Computed values

1. Cd$_{2}$SSe (space group P3m1): PBE+D4 volume 26.9 Å³/atom
2. hcp platinum: PET-OMat-S (machine-learned potential) volume 15.7 Å³/atom [observed: Pt (Fm-3m): volume 15.08 Å³/atom (diffraction)]
3. monoclinic indium monoselenide: PBEsol+D3(BJ) volume 23.7 Å³/atom
4. AlGaP$_{2}$ (space group P-4m2): PET-OMAD-S (machine-learned potential) volume 20.3 Å³/atom
5. PbSnAg$_{5}$O$_{6}$ (space group P312), -0.75% strain applied along the [11-20] axis: PBE volume 15.3 Å³/atom
6. Hg$_{2}$SSe (space group R-3m): PET-MAD-S 1.6 (machine-learned potential) volume 22.5 Å³/atom
7. Sn$_{3}$Ge$_{2}$SiN$_{8}$ (space group Pm), -0.75% strain applied along the [100] axis: PBE volume 14.2 Å³/atom
8. PbZnPAs (space group P3m1): MACE-MPA-0 (machine-learned potential) volume 26.3 Å³/atom
9. silicon-XII, under 5 GPa: PBE volume 17.3 Å³/atom [observed: Si (Fd-3m) at ambient pressure: volume 20.02 Å³/atom (298 K, diffraction)]
10. Ga$_{6}$Na$_{3}$K (space group I4mm), under 4.5 GPa: LDA volume 20.5 Å³/atom
11. tetragonal LaOCl (space group P4/nmm), +1.5% biaxial strain in the (001) plane: PBE volume 20.1 Å³/atom [observed: unstrained LaOCl (P4/nmm): volume 19.46 Å³/atom (diffraction)]
12. In$_{4}$Ni$_{2}$Er$_{5}$ (space group Pbam): PBE volume 22.9 Å³/atom
13. InSc$_{3}$N$_{4}$ (space group Fmmm): PBE volume 11.9 Å³/atom
14. Mg$_{2}$Cd$_{4}$S$_{3}$Se$_{3}$ (space group P3m1): PET-OMat-S (machine-learned potential) volume 27.0 Å³/atom
15. Ge$_{5}$SSe$_{2}$Te$_{2}$ (space group P1), ordered, space group Cm, 0% unlike pairs: r²SCAN volume 25.3 Å³/atom
16. Ga$_{4}$P$_{3}$As (space group I-42m): r²SCAN volume 20.8 Å³/atom
17. Nb$_{4}$CP$_{3}$ (space group Pmmm): PBEsol volume 14.7 Å³/atom
18. TiHf$_{2}$CN$_{2}$ (space group P3m1): SevenNet-l3i5 (machine-learned potential) volume 11.4 Å³/atom
19. HgCd5Te6 (space group Cm): r²SCAN volume 35.3 Å³/atom
20. WP (space group P-6m2): PBEsol volume 14.3 Å³/atom [observed: WP (Pnma): volume 14.39 Å³/atom (diffraction)]
21. BiAg$_{6}$SbO$_{8}$ (space group P2): MACE-MPA-0 (machine-learned potential) volume 15.2 Å³/atom
22. B1 hafnium carbide: optB88-vdW volume 12.6 Å³/atom
23. AlScGa$_{2}$O$_{6}$ (space group P4/mmm): PBEsol volume 11.4 Å³/atom
24. CsCl-type ruthenium monosilicide (space group Pm-3m), +1% biaxial strain parallel to (001): RPBE volume 13.0 Å³/atom
25. PbCdAg$_{2}$ (space group Fm-3m): PET-OMat-S (machine-learned potential) volume 22.2 Å³/atom
26. InGa$_{3}$Sb$_{4}$ (space group R3m): PBEsol volume 30.1 Å³/atom
27. CrTiNbN3 (space group P3m1), -1% biaxial strain in the (0001) plane: PBEsol volume 9.3 Å³/atom
28. Pb$_{4}$S$_{2}$SeTe (space group P3m1): PBEsol volume 35.7 Å³/atom
29. ScInN2 (space group P3m1): LAK volume 15.5 Å³/atom
30. Si$_{5}$GeN$_{8}$ (space group Cc), +1% biaxial strain parallel to (001): GFN1-xTB (tight binding) volume 11.8 Å³/atom
31. Co$_{3}$Re$_{2}$B$_{3}$C$_{2}$ (space group Imm2): PBE volume 9.1 Å³/atom
32. GaInO$_{2}$ (space group R3m): SevenNet-0+D3(BJ) (machine-learned potential) volume 14.2 Å³/atom